- cubic GeTe: r2SCAN shear modulus 46 GPa, Young's modulus 106 GPa; vs experiment: GeTe (R3m): shear modulus 20 GPa (resonant ultrasound spectroscopy at room temperature), Young's modulus 50.9 GPa (resonant ultrasound spectroscopy at room temperature)
- TlDy6S4 in Cmcm: r2SCAN shear modulus 44 GPa, Young's modulus 112 GPa
- monoclinic Nb6C5 in C2/m: r2SCAN shear modulus 168 GPa, Young's modulus 412 GPa
- tetragonal CaFe₂P₂ in I4/mmm: r2SCAN shear modulus 40 GPa, Young's modulus 99 GPa
- tetragonal TmNi₂Si₂ in I4/mmm: r2SCAN shear modulus 77 GPa, Young's modulus 198 GPa
- orthorhombic Ca₂CdP₂ in Cmc2₁: r2SCAN shear modulus 34 GPa, Young's modulus 84 GPa
- WMn3Ni12 in Im-3m: r2SCAN shear modulus 105 GPa, Young's modulus 267 GPa
- tetragonal Mg₁₆FeCo₁₅Ge₁₆ in I4̄2m: r2SCAN shear modulus 53 GPa, Young's modulus 134 GPa
- tetragonal K₂MgCl₄ in I4/mmm: r2SCAN+rVV10 shear modulus 13 GPa, Young's modulus 33 GPa
- orthorhombic ordered Mg₀.₅Zn₀.₅S in Pna2₁: r2SCAN+rVV10 shear modulus 25 GPa, Young's modulus 68 GPa
- rhombohedral BiFe(BO₃)₂ in R3̄: r2SCAN+U shear modulus 68 GPa, Young's modulus 178 GPa
- Sr3Ga2O6 in R-3: r2SCAN+rVV10 shear modulus 41 GPa, Young's modulus 107 GPa
- hexagonal WAl₅ in P6₃22: r2SCAN shear modulus 111 GPa, Young's modulus 264 GPa
- dolomite-type MgCd(CO₃)₂: r2SCAN+rVV10 shear modulus 53 GPa, Young's modulus 139 GPa
- orthorhombic HfVMo in Imma: r2SCAN shear modulus 53 GPa, Young's modulus 146 GPa
- monoclinic ScHf₃N₄ in C2/m: r2SCAN shear modulus 181 GPa, Young's modulus 443 GPa
- monoclinic LaBi₃Te₆ in P2₁/m: r2SCAN+rVV10 shear modulus 14 GPa, Young's modulus 36 GPa
- monoclinic AgMg₁₅Hf₈O₃₂ in Cm: r2SCAN shear modulus 53 GPa, Young's modulus 141 GPa
- orthorhombic Sm₂Cu₂Tl in Cmmm: r2SCAN shear modulus 22 GPa, Young's modulus 60 GPa
- hexagonal YIr₃B₂ in P6/mmm: r2SCAN shear modulus 134 GPa, Young's modulus 344 GPa
- tetragonal Mn₃Al₅ in I4/mmm: r2SCAN shear modulus 86 GPa, Young's modulus 200 GPa
- orthorhombic Ca₃Pd₃In in Cmcm: r2SCAN shear modulus 22 GPa, Young's modulus 59 GPa
- orthorhombic SrCu₂O₃ in Cmmm: r2SCAN+U shear modulus 52 GPa, Young's modulus 134 GPa
- B20 CoSi in P2₁3: r2SCAN shear modulus 132 GPa, Young's modulus 337 GPa